1. W2Ti (space group No. 69): SevenNet-l3i5 (machine-learned potential) formation energy -0.01 eV per atom
2. Al3Ni (11-20) (space group No. 166), film 4.2 angstroms in thickness: vdW-DF-cx work function 4.22 eV
3. InGa3AlAs5 (space group Cm), neutral Al-on-Ga antisite (site 2 of 3), 30-atom cell: GGA-PBE mean outward shift of the defect site's first shell of neighbours -0.008 Å, largest shift of a host atom 0.009 Å
4. FeS (space group P4/nmm), Sb substituting for S, 25% Sb: rev-vdW-DF2 density of states within about 0.4 eV of the Fermi level 0.848 states/eV per atom
5. CdCl2, sheet: HSE06@PBE theoretical widest gap near the Fermi level 5.381 eV, theoretical gap between filled and empty levels 5.381 eV
6. NbTiCN (110) (space group No. 123), film 4.3 angstroms in thickness: GGA-PBEsol surface energy 1.68 J/m²
7. MgZnO2 (space group P-6m2), F substituting for O (next to 3 Mg and 2 Zn), 1 in 16: GGA-PBE lattice constant a 3.520 Å, lattice constant c 4.406 Å, mean distance from the doped site to its 5 nearest neighbours 2.210 Å, change in volume per atom 2.064 %
8. ordered Zr0.5Hf0.5C (10-10) (space group No. 166), film 4.7 angstroms in thickness: r²SCAN work function 3.92 eV
9. CdLi2Na4Br8 (space group No. 139): GGA-PBEsol mean electronic relative permittivity 3.232
10. NbSe2 (space group No. 166): SevenNet-0 (machine-learned potential) (remark: doubtful: it includes the strain energy of another functional's geometry) formation energy -0.80 eV per atom
11. In2GaAlAs4 (space group Cm): HSE03 theoretical band gap 0.78 eV
12. In2PSb (space group P3m1), (11-20) surface, 6.6 Å film: GGA-PBEsol ionization energy 5.04 eV
13. PtSnS4 (space group No. 10): LDA (remark: doubtful: it includes the strain energy of another functional's geometry) formation energy -0.55 eV per atom
14. Ti4HfPb5O15 (space group No. 8), neutral Pb vacancy (site 4 of 5), 25-atom host supercell, chemical potentials taken from the elemental phases: r²SCAN+rVV10 (remark: doubtful: it includes the strain energy of another functional's geometry) formation energy 5.86 eV
15. WGeSi (space group I4mm): GGA-PBEsol lattice constant a 3.254 Å, lattice constant c 8.003 Å
16. L12 AuPd3: LDA (remark: doubtful) mean Fermi velocity 2.563 10⁵ m/s
17. Al3As2Sb (100) (space group No. 44), film 6.2 angstroms in thickness: GGA-PBEsol electron affinity 5.11 eV
18. HgCdSSe (11-20) (space group No. 160), film 8.5 angstroms in thickness: GGA-PBEsol electron affinity 4.63 eV
19. CrNaSe2 (space group No. 166): RPBE largest spin moment on one atom 3.314 μB; vs experimental value: ordered moment = 2.3 μB (for Cr, neutron diffraction)
20. AgCrS2 (space group R3m), under -2% of biaxial strain in the (0001) plane: LAK largest spin moment on one atom 2.973 μB; vs experimental value: unstrained AgCrS2 (R3m): ordered moment = 2.66 μB (for Cr, 1.5 K, neutron powder diffraction)
21. TiSiC2 (space group No. 156), neutral antisite C on the Si sublattice (site 1 of 2), supercell of 32 atoms: HSE theoretical widest gap near the Fermi level 1.706 eV, theoretical gap between filled and empty levels 1.706 eV
22. ordered Ta0.25Nb0.75C (space group No. 221): LAK density of states within about 0.4 eV of the Fermi level 0.337 states/eV per atom, energy of mixing from TaC and NbC in the Fm-3m structure -2.753 meV/atom
23. ordered Mg0.5Zn0.5Te (11-20) (space group No. 160), film 8.8 angstroms in thickness: GGA-PBEsol mean distance to the nearest neighbour 2.638 Å, distance between the film's outermost nuclei 7.371 Å, shortest distance between two atoms 2.580 Å
24. Ba2CaMoO6 (space group I4/m), neutral Mo vacancy, 40-atom cell: B3LYP theoretical gap between filled and empty levels 1.785 eV, net spin moment of the cell 6 μB, largest spin moment on one atom 0.930 μB
25. alpha-PbO2-type SnO2 (001), film 5.2 angstroms in thickness: HSE06@PBE theoretical smallest direct gap 2.429 eV; vs experimental value: SnO2 (Pbcn): band gap = 3.74 eV (film, optical transmission)
26. chalcopyrite AgGaS2 (space group I-42d), (110) surface, 10.0 Å film: GGA-PBEsol surface energy 0.43 J/m²
27. SnPbTe2 (110) (space group No. 123), film 6.4 angstroms in thickness: r²SCAN ionization energy 4.30 eV
28. FeTaO4 (space group P21/c), (001) surface, 5.1 Å film: GGA-PBEsol (remark: not the ground state) ionization energy 6.01 eV
29. C15 CaAl2 (space group Fd-3m), Sn substituting for Al, 1 in 16: r²SCAN substitution energy -0.21 eV
30. PdTe2 (space group No. 205): GGA-PBE volume 24.9 Å³ per atom; vs experimental value: PdTe2 (P-3m1): volume = 23.90 Å³/atom (113 K, diffraction)
31. ordered In0.5Ga0.5Te (space group No. 166), As replacing Te, dopant: As, 25%: r²SCAN density of states within about 0.4 eV of the Fermi level 0.283 states/eV per atom
32. cubic Laves phase Fe2Lu, Sc replacing Lu, dopant: Sc, 12.5%: GGA-PBEsol density of states within about 0.4 eV of the Fermi level 0.920 states/eV per atom, spin polarisation near the Fermi level -3.40 %, net spin moment of the cell 23.84 μB, largest spin moment on one atom 1.782 μB